- SnSrS₃ (R3m, #160): PET-OMat-S (machine-learned potential) formation energy -0.75 eV per atom
- tetragonal double perovskite WCdSr₂O₆: PBE0@PBE calculated band gap 5.63 eV
- B2 RuZr (Pm3̄m, #221): DFT-PBEsol volume 16.9 Å³ per atom [experimental value: volume 17.21 Å³/atom (diffraction)]
- CaCl₂, two-dimensional crystal, uniaxially strained in-plane by +1.5%, normal to a shortest lattice vector: HSE06@PBE calculated smallest direct gap 7.694 eV